{"compound": "monoclinic ZrTa2SnSe8", "space_group": "P2/m, #10", "system": "-2% axial strain in the [010] direction", "method": "rev-vdW-DF2", "atomic volume [Å^3/atom]": 24}
{"compound": "monoclinic SnSSe", "space_group": "Pm, #6", "method": "HSE06", "theoretical bandgap energy [eV]": 1.3, "observed": "SnSSe (alloy, P-3m1): band gap = 1.59 eV (nanostructure, diffuse reflectance)"}